How well do first-principles methods describe La3Nb2N6 (I4/mmm)?

Volume. Calculations give 15.32 Å³/atom with PBE, 15.22 Å³/atom with r²SCAN, 15.08 Å³/atom with optB86b-vdW and 14.56 Å³/atom with LDA. Measurements give 15.17 Å³/atom (155 K, diffraction).